Within DFT (r2SCAN), InGa6N4As3 (R3m) (+0.5% biaxial strain parallel to (0001)) is found to have a perpendicular strain ε⊥ along the (0001) normal of -0.246 %.
Bi2Al3P3S3 (Pmm2) was studied in DFT-PBEsol, where its V/N equals 25.3 Å³ per atom.
Within DFT (r2SCAN), WTeO6 (P-3) is found to have a conduction-band effective mass of 0.52 m0.
Within r²SCAN+D3(BJ), C18H10Cl2N2O4 (P2_1/c) (at 6 gigapascals) (remark: doubtful: a label or description may not fit the structure that was computed) is found to have a shortest H–neighbor distance in the first coordination shell of 1.072 Å and a maximum first-shell H–neighbour separation r_max of 1.097 Å.
Within DFT (r2SCAN), Sn3Zn4SeTe6 (C2/m) is found to have a mass per unit volume of 6.503 g/cc, a ⟨dNN⟩ of 2.817 Å, a lattice parameter a of 13.45 Å, a unit cell dimension b of 5.991 Å, a lattice parameter c of 9.328 Å and a β angle of the conventional unit cell of 96.31 °.
Within DFT (r2SCAN), MgSnO2 (Pmn2_1) (in the unit cell of CdSnO2) is found to have a computed direct gap Eg,dir of 2.551 eV.
In the lab, In3GaAs4 (alloy, F-43m) shows a band gap of 0.57 eV (13 K, photoluminescence). famatinite-type In3GaAs4 was studied in r²SCAN0, where its computed VBM–CBM gap equals 1.33 eV.
FeCo4Zn2Sn (P4/mmm) was studied in DFT (LDA), where its N(E) within ~0.2 eV of EF equals 0.505 states/eV per atom, its spin polarization near the Fermi level equals 16.38 %, its arithmetic mean of the Voigt and Reuss shear moduli equals 79.01 GPa, its VRH Young's modulus equals 210.7 GPa, its single-crystal elastic constant C11 equals 355.8 GPa and its single-crystal elastic constant C12 equals 89.08 GPa.
Within GW (G₀W₀@PBE), CaTeO4 (I41/a) is found to have a computed VBM–CBM gap of 4.17 eV.
C2N2Te (Cmce) (at 3 gigapascals) was studied in HSE06+D3, where its computed VBM–CBM gap equals 3.88 eV.
Within DFT (r2SCAN), SrCu2BiF8 (P-1) is found to have a V/N of 14.3 Å³ per atom.
Within DFT (r2SCAN), Cr3AlN2 (P6_3/mmc) is found to have a V/N of 10.8 Å³ per atom.